First-principles data

HSE06 hybrid DFT gives Mg2SnSiP4 in I-4 a heat of formation of -0.44 eV per atom.
r2SCAN meta-GGA gives the (0001) PbTi₂C MAX phase surface a work function of 4.66 eV.
r²SCAN+rVV10 gives ThCCl in C2/m a net spin moment of 0.00 μ_B/atom.
r²SCAN+rVV10 predicts that orthorhombic In₉Ni₄Pr₁₁ in Cmmm (remark: 4f moments left out) has a net spin moment of 0.00 μ_B/atom.
HSE06 hybrid DFT predicts that tetragonal SnTiO₃ in I4/m has a mean atomic volume of 14.6 Å^3/atom.
r2SCAN meta-GGA gives rhombohedral AgSmO₂ in R-3m a lowest antisite pair formation energy of 2.98 eV.
HSEsol predicts that Lu3SbO7 in Cmcm has a calculated minimum direct band gap of 5.06 eV, a calculated electronic band gap E_g with SOC included of 4.74 eV, a crystallographic density D_x of 9.27 g/cm³ and a signed distance to the hull of all other phases (positive above) of -31 meV atom⁻¹.
HSE06, as a correction to r²SCAN+rVV10 gives the (100) sulvanite-type NbCu₃S₄ surface a HSE06 ionization potential of 5.29 eV and an E_vac − E_CBM (HSE06, most stable face) of 2.65 eV.
GGA-PBEsol predicts that a dilute B impurity in orthorhombic Y₄C₅ in Pbam has a C-site substitutional solution enthalpy of B of -0.31 eV, a ΔH_sol(B on C site) at saturation of 0.72 eV and a misfit volume of substitutional boron on the carbon sublattice of 3.6 Å^3.
r2SCAN meta-GGA predicts that the (100) orthorhombic Nb₁₃Ti₃ surface in Amm2 has an E_surf of 2.23 J m-2.
r²SCAN+rVV10 gives Ti7RuS24 in P1 a net spin moment of 0.06 μ_B/atom.
G₀W₀@r²SCAN predicts that LaSF in P4/nmm (atoms: as cut) has a calculated E_g (G0W0) of 3.03 eV. Experiment gives it a band gap of 2.71 eV (powder, diffuse reflectance).